Calculations on In3AlP4 in R3m with LDA+SOC yield a volume of 23.5 Å³/atom.

Calculations on ordered Cd0.8Zn0.2Te in Imm2, no. 44 with Stillinger-Weber (force field) yield a volume of 32.8 Å³/atom.

Calculations on MgZn2CdTe2Se2 in Pm with PBEsol+D3(BJ) yield a volume of 26.6 Å³/atom.

With GGA-PBEsol, we obtain for Cr5W in C2/m, no. 12 a volume of 12.0 Å³/atom.

Calculations on Sr3CaBr8 in I4/mmm (+1.5% uniaxial strain along [001]) with PET-MAD-S 1.6 (machine-learned potential) yield a volume of 33.2 Å³/atom.

Calculations on beta-MoB in Cmcm (-0.8% biaxial strain in the (001) plane) with rev-vdW-DF2 yield a volume of 10.2 Å³/atom. Experimentally, unstrained MoB (I41/amd) has a volume of 10.23 Å³/atom (diffraction).

Calculations on MgS in R3m, no. 160 with r²SCAN yield a volume of 22.7 Å³/atom. As measured, MgS (Fm-3m) has a volume of 17.61 Å³/atom (diffraction).

With HSE06, we obtain for CoNiCuIn in Pmmm, no. 47 a volume of 13.8 Å³/atom.

Calculations on Nb2WRuC4 in P3m1, no. 156 with GGA-PBEsol yield a volume of 10.6 Å³/atom.

Calculations on SrLa2Ga3 in P4/mmm with GGA-PBEsol yield a volume of 26.4 Å³/atom.

With r²SCAN, we obtain for Sr2AgAu3Al6 in P-6m2 a volume of 20.0 Å³/atom.

With r²SCAN+SOC, we obtain for Ca2PdAuP2 in Amm2 a volume of 20.3 Å³/atom.

Calculations on Ruddlesden-Popper K3Zn2F7 (+0.8% biaxial strain in the (100) plane) with GGA-PBEsol yield a volume of 14.6 Å³/atom. Experiment gives unstrained K3Zn2F7 (I4/mmm) a volume of 14.54 Å³/atom (diffraction).

Calculations on ZrS2 in R-3m, no. 166 (-1.5% biaxial strain in the (0001) plane) with rev-vdW-DF2 yield a volume of 22.6 Å³/atom.

Calculations on BaO4IBr in Aea2 with GGA-PBEsol yield a volume of 19.5 Å³/atom.

With PET-MAD-S 1.6 (machine-learned potential), we obtain for La4Zr4BiPb3 in I4mm, no. 107 a volume of 29.5 Å³/atom.

Calculations on ZrTiSnS6 in P3m1 (-1% uniaxial strain along [11-20]) with rVV10 yield a volume of 22.1 Å³/atom.

With HSE06, we obtain for RhPt2Sn in P4/mmm (+1.2% uniaxial strain along [110]) a volume of 15.7 Å³/atom.

Calculations on HgTl2PbBr4 in C2/m (-0.75% biaxial strain in the (010) plane) with GGA-PBEsol yield a volume of 32.2 Å³/atom.

Calculations on C54 TiGe2 (-1% uniaxial strain along [001]) with GGA-PBEsol yield a volume of 15.4 Å³/atom. In experiments on unstrained TiGe2 (Fddd), the volume is 15.97 Å³/atom (diffraction).

With GAM, we obtain for NiPtCu8 in P4/m (+1.6% biaxial strain in the (001) plane) a volume of 12.9 Å³/atom.

Calculations on WSTe in R3m, no. 160 with MACE-MPA-0+D3(BJ) (machine-learned potential) yield a volume of 21.2 Å³/atom.

Calculations on BaMg2P2O8 in R-3, no. 148 with r²SCAN yield a volume of 12.1 Å³/atom.

Calculations on ZnTl2SnAs4 in I-42m, no. 121 with GGA-PBEsol yield a volume of 27.5 Å³/atom.